First-principles data

monoclinic AlCo2Pr2 (space group C2/c, monoclinic)
functional: GGA-PBE
formation energy from the elements: -0.23 eV per atom

WZ GaAs
functional: PET-OMAD-S (machine-learned potential)
remark: without LO-TO splitting
highest-frequency Γ mode without LO–TO splitting: 255 1/cm
measured: GaAs (P63mc): highest zone-centre phonon 267 cm⁻¹ (nanostructure, Raman scattering at room temperature)

Mg3CdZn2O6 (space group Pm)
functional: vdW-DF-cx
cell volume per atom: 12.9 Å^3/atom

hexagonal GaPtMn (space group P63/mmc, hexagonal)
functional: GGA-PBEsol
cell volume per atom: 14.2 Å^3/atom
measured: volume 15.08 Å³/atom (diffraction)

hexagonal Ag2O, +1.5% biaxial strain in the (0001) plane
functional: LDA (VWN)
average DOS within approximately ±0.2 eV of the Fermi level: 0.594 states/eV per atom
mean Fermi velocity ⟨v_F⟩: 3.983 10⁵ m/s

orthorhombic SnTiBa2O6 (space group Amm2, orthorhombic)
functional: GGA-PBEsol
cell volume per atom: 13.4 Å^3/atom

MgSnO2, freestanding sheet, +1% biaxial strain in its plane
functional: r²SCAN
average distance from each atom to its closest neighbor: 1.997 Å
vertical distance between the top and bottom atoms: 6.716 Å
d_min(O–first shell): 1.931 Å
maximum distance from O to its first-shell neighbors: 2.846 Å

monoclinic PdPt3Si4 (space group Pm, monoclinic), +2.4% biaxial strain in the (100) plane, other dimensions held
functional: GGA-PBE
average DOS within approximately ±0.2 eV of the Fermi level: 0.250 states/eV per atom
energy difference ΔE with respect to the unstrained lattice: 20.04 meV atom⁻¹
average in-plane stress (σ_xx + σ_yy)/2 (tensile > 0): 7.946 GPa

orthorhombic Sn2ScKO6 (space group Amm2, orthorhombic), at 4 GPa
functional: r²SCAN
maximum distance from Sc to its first-shell neighbors: 2.230 Å
ΔV/V_0: -2.639 %

MgCd4Te5 (space group Imm2), +1.2% biaxial strain in the (010) plane
functional: GGA-PBE
lattice parameter a: 4.726 Å
lattice parameter b: 23.08 Å
c: 6.668 Å
mass density: 5.077 g/cm3
average distance from each atom to its closest neighbor: 2.855 Å
d_min(Cd–first shell): 2.871 Å

monoclinic FeCo3 (space group C2/m, monoclinic), +1.2% biaxial strain in the (001) plane
functional: GGA-PBEsol
cell volume per atom: 10.7 Å^3/atom

Ir2PtNiSi4 (space group Pm), +3% uniaxial strain along [001]
functional: GGA-PBE
lattice parameter a: 5.410 Å
lattice parameter b: 3.433 Å
c: 6.192 Å
mass density: 10.84 g/cm3
average distance from each atom to its closest neighbor: 2.403 Å
d_min(Pt–first shell): 2.427 Å

Cs2Te (space group Fm-3m)
functional: GGA-PBEsol
formation energy from the elements: -1.03 eV per atom
measured: Cs2Te (Pnma): formation enthalpy -363 kJ/mol (at 298.15 K, by solution calorimetry)

spinel CdCr2S4 (space group Fd-3m), spins alternating (001) planes
functional: GGA-PBEsol
cell volume per atom: 18.6 Å^3/atom
measured: CdCr2S4 (Fd-3m): volume 19.05 Å³/atom (diffraction)

MoReS2Se2 (space group P3m1)
functional: LDA
total DOS at the Fermi energy: 0.535 states/eV per atom

monoclinic MgCd5S6 (space group Cm, monoclinic)
functional: PET-OMat-S (machine-learned potential)
cell volume per atom: 25.6 Å^3/atom

cubic RbF (space group Fm-3m, cubic)
functional: rSCAN
computed band gap: 6.61 eV
measured: band gap 10.0 eV (approximate value)

B2S2Te (space group I41md)
functional: HSE06@PBE
computed minimum direct band gap: 2.719 eV

trigonal NiCoRuSi6 (space group P3m1, trigonal), at 3 GPa
functional: GGA-PBE
average DOS within approximately ±0.2 eV of the Fermi level: 0.356 states/eV per atom

hexagonal Sb2GaP3 (space group P-6m2, hexagonal)
functional: GGA-PBEsol
average DOS within approximately ±0.2 eV of the Fermi level: 0.371 states/eV per atom

rhombohedral Ni4GeSi3 (space group R3, rhombohedral), -2.4% biaxial strain in the (0001) plane
functional: r²SCAN
average DOS within approximately ±0.2 eV of the Fermi level: 0.337 states/eV per atom
energy difference ΔE with respect to the unstrained lattice: 11.88 meV atom⁻¹
average in-plane stress (σ_xx + σ_yy)/2 (tensile > 0): -7.096 GPa

rhombohedral Cd5SeTe4 (space group R3m, rhombohedral), -1.2% biaxial strain in the (0001) plane
functional: bond-order (force field)
energy difference ΔE with respect to the unstrained lattice: 2.181 meV atom⁻¹
average in-plane stress (σ_xx + σ_yy)/2 (tensile > 0): -0.900 GPa

tetragonal NbBiLi2Se6 (space group P4/m, tetragonal), at 1 GPa
functional: GGA-PBEsol
lattice parameter a: 6.899 Å
c: 5.232 Å
mass density: 5.265 g/cm3
average distance from each atom to its closest neighbor: 2.635 Å
d_min(Nb–first shell): 2.532 Å
maximum distance from Nb to its first-shell neighbors: 2.616 Å

tetragonal NbZrCN (space group P4mm, tetragonal), -3% uniaxial strain along [001]
functional: revPBE
average DOS within approximately ±0.4 eV of the Fermi level: 0.370 states/eV per atom

monoclinic CoMnTe2S2 (space group Pm, monoclinic), +3.6% biaxial strain in the (001) plane
functional: GGA-PBEsol
remark: doubtful
magnetic moment: 0.34 μB per atom

orthorhombic PbTlI3 (space group Cmcm, orthorhombic)
functional: HSEsol
computed minimum direct band gap: 2.806 eV
measured: band gap 2.3 eV

monoclinic MoW2S5Se (space group Cm, monoclinic)
functional: PBE+D3(BJ)
formation energy from the elements: -0.90 eV per atom

orthorhombic CuNiIrRu (space group Pmm2, orthorhombic), -1% uniaxial strain along [100]
functional: GGA-PBE
maximum distance from Ni to its first-shell neighbors: 2.684 Å

monoclinic Sb2Se3 (space group C2/m, monoclinic), at 2 GPa
functional: PBE+D3(BJ)
cell volume per atom: 24.6 Å^3/atom
measured: Sb2Se3 (Pnma) at ambient pressure: volume 27.09 Å³/atom (diffraction)

orthorhombic SnSi2Ge3 (space group Imm2, orthorhombic), -3% uniaxial strain along [010]
functional: GGA-PBEsol
computed minimum direct band gap: 0.466 eV

Cs3AuTe (space group P63/mmc)
functional: GGA-PBEsol
formation energy from the elements: -0.42 eV per atom

Y4Sb2S3 (space group P-43m)
functional: PET-OMat-S+D3(BJ) (machine-learned potential)
remark: without LO-TO splitting
highest-frequency Γ mode without LO–TO splitting: 264 1/cm